* Cs2F6LiY (Fm-3m): LDA minimum optical phonon frequency ω_min at the Γ point (imaginary modes negative) 86.61 cm⁻¹, ⟨ε_∞⟩ 2.568, n_∞ (orientational average) 1.602, refractive index difference n_e − n_o 0.000
* Ge2SnTe3 (P4/mmm): r2SCAN cell volume per atom 28.7 Å^3/atom
* ordered PbGe0.5Sn0.5 (P3m1), P = 3 GPa: r²SCAN+SOC density of states N(E) averaged over approximately E_F ± 0.2 eV 0.288 states/eV per atom
* RbBr (Pm-3m), +4.5% shear strain between [001] and [110]: PBE theoretical lowest direct band-gap energy E_dir 3.981 eV; vs observed: unstrained RbBr (rocksalt, Fm-3m): band gap 7.4 eV
* BiF6Tl3 (Fm-3m), P = 0.5 GPa: PBE harmonic mean of the directional hole effective masses 0.391 m_e
* As2AuY (P4/nmm): SevenNet-0 (machine-learned potential) minimum optical phonon frequency ω_min at the Γ point (imaginary modes negative) -79.07 cm⁻¹
* B5N8Sb3 (P3m1): r²SCAN+rVV10 density of states N(E) averaged over approximately E_F ± 0.4 eV 0.068 states/eV per atom
* ordered W0.75Mo0.25S2 (P-6m2), under uniaxial strain of +1% in the [1-100] direction, other dimensions fixed: PBE+D3(BJ) mean nearest-neighbour distance 2.407 Å, min. S–1NN distance 2.402 Å, longest S–neighbour distance in the first coordination sphere 2.415 Å
* MgZn6O7 (C2/m): MACE-MPA-0 (machine-learned potential) VRH shear modulus G 69.66 GPa, isotropic Young's modulus in the Voigt–Reuss–Hill (VRH) scheme 184.7 GPa, VRH Poisson's ratio 0.325, longitudinal wave speed c_L in a polycrystal 6.589 km s⁻¹, transverse acoustic velocity v_T in polycrystalline form 3.352 km s⁻¹, elastic-constant Debye temperature T_D 517.2 K
* Cs2RbI3 (I4/mmm): MACE-MPA-0+D3(BJ) (machine-learned potential) bulk modulus B_0 10 GPa
* SSe2TeZn4 (P3m1), biaxially strained by +2% in the (0001) plane: HSE06@PBE theoretical lowest direct band-gap energy E_dir 1.258 eV
* 1T-TiSe2 (P-3m1), at 1.5 GPa: MS2 density of states N(E) averaged over approximately E_F ± 0.2 eV 0.241 states/eV per atom, mean Fermi velocity ⟨v_F⟩ 3.496 10⁵ m/s
* ordered Ga0.2Sc0.8N (R3m): optB86b-vdW conduction-band effective mass 0.31 m_e
* As2Ga3P (I-4m2): PBE cell volume per atom 23.1 Å^3/atom
* beta-quartz O2Si: WC cell volume per atom 14.0 Å^3/atom; vs observed: volume 13.23 Å³/atom (diffraction)
* Ag3AuIn (R3m), biaxially strained by +3% in the (0001) plane: PBEsol unit-cell edge length a 3.060 Å, unit cell dimension c 34.12 Å, density 11.45 g cm⁻³, mean nearest-neighbour distance 2.855 Å, min. In–1NN distance 2.948 Å, longest In–neighbour distance in the first coordination sphere 3.060 Å
* cubic perovskite CdCsF3 (Pm-3m), biaxially strained by -1% in the (001) plane: PBEsol elastic strain energy 1.620 meV per atom, average in-plane stress (σ_xx + σ_yy)/2 (tensile > 0) -1.330 GPa
* O5PV (C2/c): PBEsol cell volume per atom 11.4 Å^3/atom; vs observed: O5PV (Pnma): volume 11.87 Å³/atom (diffraction)
* F6K2MnNa (I4/mmm): PBE+U cell volume per atom 15.2 Å^3/atom
* ScIn2GaO6 (R3), -2.4% biaxial strain in the (0001) plane: PBE unit-cell edge length a 5.257 Å, unit cell dimension c 14.75 Å, density 6.214 g cm⁻³, mean nearest-neighbour distance 2.026 Å, min. Sc–1NN distance 2.044 Å, longest Sc–neighbour distance in the first coordination sphere 2.179 Å
* AsIn4N2P (P-42m): PET-OMAD-S (machine-learned potential) VRH shear modulus G 36.94 GPa, isotropic Young's modulus in the Voigt–Reuss–Hill (VRH) scheme 96.63 GPa, elastic constant C11 121.7 GPa, elastic constant C12 70.42 GPa, elastic constant C13 63.07 GPa, elastic constant C33 118.5 GPa
* CrO3Ti (R-3): MACE-MPA-0 (machine-learned potential) cell volume per atom 11.1 Å^3/atom
* InSbTe3, isolated sheet, under an in-plane biaxial strain of +1.5%: r2SCAN (remark: doubtful) E_vac − E_CBM 4.54 eV
* Janus SSeSn (P3m1): PBE+D3(BJ) density 5.293 g cm⁻³, mean nearest-neighbour distance 2.643 Å, unit-cell edge length a 3.754 Å, unit cell dimension c 5.908 Å, Sn-site bond length averaged over the 6 nearest neighbours 2.657 Å